Simulation summary

ordered Ga0.5Al0.5N (P3m1, trigonal), Mn_Al defect (site 2 of 2), biaxial ε∥ = +2% on (0001), 25% Mn by PBEsol+U -> total spin moment per cell 4 μ_B, maximum spin magnetic moment on a single atom 4.017 μ_B
YScN2 (P4/mmm), (110) surface, 11.7 Å film by HSE03 -> ionisation energy 3.61 eV
(11-20)-oriented intermetallic AlCu surface (P-6m2, hexagonal), 6.9 Å slab by LDA -> WF 4.36 eV
D019 MoCo3 by PBEsol -> electronic DOS in a window of about ±0.2 eV centered on the Fermi energy 0.916 states/eV per atom, spin polarisation of the electronic states near the Fermi level -1.90 %, maximum spin magnetic moment on a single atom 0.261 μ_B
(10-10)-oriented wurtzite MgO surface, 14.3 Å slab by r²SCAN+rVV10 -> ionisation energy 5.70 eV [experimental value: MgO (Fm-3m): ionisation energy 9.1 eV (UPS)]
intermetallic Hf5Ga3 (P63/mcm, hexagonal), Va_Hf^{0} defect (15-fold site), Ga-rich limit, 32-atom supercell by MS2 (remark: doubtful: it includes the strain energy of another functional's geometry) -> E_form 3.00 eV
intermetallic Mg2Ni (I4/mcm, tetragonal) by LDA (remark: doubtful) -> electronic DOS in a window of about ±0.2 eV centered on the Fermi energy 0.315 states/eV per atom
Cs2FI (P4/mbm), (100) surface, 17.4 Å film by WC (remark: doubtful: it includes the strain energy of another functional's geometry) -> surface energy σ 0.12 J m⁻²
ordered Sc0.5Al0.5N (P4/mmm, tetragonal) by r2SCAN -> average volume per atom 10.0 Å³ per atom
In2Ga3PAs4 (R3m), (11-20) surface, 6.1 Å film by PBEsol -> ionisation energy 5.05 eV
intermetallic Li3Bi (P63/mmc, hexagonal), Va_Bi^{0} defect, 24-atom host supercell by PBEsol -> average outward breathing displacement of the defect's nearest neighbours 0.054 Å, maximum host-atom displacement Δr_max 0.463 Å
TaNbN2 (P-6m2) by PBE (remark: doubtful) -> electronic DOS in a window of about ±0.2 eV centered on the Fermi energy 0.065 states/eV per atom
W2MoS6 (tungsten molybdenum sulfide) (Cm, monoclinic), two-dimensional crystal, 2-layer-thick film by rVV10 -> cleavage energy Ecl 0.47 J m⁻²
GaAlO3 (gallium aluminum oxide) (R-3, rhombohedral) by HSE06@PBE -> theoretical band gap 5.87 eV [experimental value: GaAlO3 (alloy, R-3c): band gap 6.45 eV (film, XPS energy-loss onset)]
SiS2 (P42/nmc), sheet, 3 layers by r²SCAN+D3(BJ) -> EA 3.88 eV
CdCl2-type NiI2 (R-3m), sheet, 2 layers by rev-vdW-DF2 (remark: not the ground state) -> ionisation energy 5.27 eV
intermetallic Co10Ag3Pd (Pm, monoclinic) by PBE -> density 9.410 g/cc, mean nearest-neighbour (NN) spacing 2.490 Å, unit-cell edge length a 4.561 Å, lattice parameter b 2.634 Å, c 15.06 Å, β (conventional cell) 95.96 deg
(101)-oriented intermetallic BeTa2 surface (I4/mcm, tetragonal), 9.4 Å slab by vdW-DF-C09 -> WF 3.76 eV
TaSiAs (P4/nmm, tetragonal), O_i^{0} defect, 24-atom host supercell by LDA -> electronic DOS in a window of about ±0.4 eV centered on the Fermi energy 0.260 states/eV per atom
CSi3 (R3m, rhombohedral), As_Si defect (next to 3 C), 1 out of 21 by revPBE (remark: doubtful) -> electronic DOS in a window of about ±0.4 eV centered on the Fermi energy 0.142 states/eV per atom
TiNi3-type ThPd3 (P63/mmc, hexagonal) by MACE-MPA-0 (machine-learned potential) -> average volume per atom 18.7 Å³ per atom
SnPtS4 (tin platinum sulfide) (P-3m1, trigonal), Sb_Sn defect, (0001)-oriented, in-plane biaxial strain of +2%, 1 of 4 sites doped by optB88-vdW -> ΔE_sub 0.98 eV
TiW2CN2 (P-6m2), neutral N-on-C antisite, 24-atom cell, from the pure elements by PBEsol -> E_form -0.39 eV
NbMo2SnS8 (niobium molybdenum tin sulfide) (P-6m2, hexagonal), Va_Mo^{0} defect, 36-atom host supercell by PBE -> electronic DOS in a window of about ±0.4 eV centered on the Fermi energy 0.390 states/eV per atom
scheelite SrWO4, Va_W^{0} defect, 24-atom host supercell by LAK -> total spin moment per cell 6 μ_B, maximum spin magnetic moment on a single atom 1.356 μ_B
HfZr2N3 (hafnium zirconium nitride) (P-3m1, trigonal) by r2SCAN -> electronic DOS in a window of about ±0.4 eV centered on the Fermi energy 0.299 states/eV per atom
InGa3P2Sb2 (Fmm2, orthorhombic) by PBEsol -> average volume per atom 25.4 Å³ per atom
tetragonal MgF2 by LAK (remark: doubtful: it includes the strain energy of another functional's geometry) -> E_f -3.95 eV per atom [experimental value: formation enthalpy -1102 kJ/mol (sellaite, 298 K)]
Al2S3 (aluminum sulfide) (R-3c, rhombohedral) by HSE06 -> theoretical smallest direct gap 3.723 eV [experimental value: Al2S3 (α, P61): band gap 4.1 eV (300 K)]
(11-20)-oriented ordered Cd0.5Zn0.5Te surface (P3m1, trigonal), 8.8 Å slab by LDA -> ionisation energy 5.60 eV
CaCrO4 (calcium chromium oxide) (I41/amd, tetragonal), (110) face, 10.4 Å slab by B3LYP (remark: doubtful) -> ionisation energy 8.72 eV
monoclinic ZnWO4, vanadium substitutional on W, 1 out of 4 by PBE (remark: doubtful) -> ΔE_sub 1.74 eV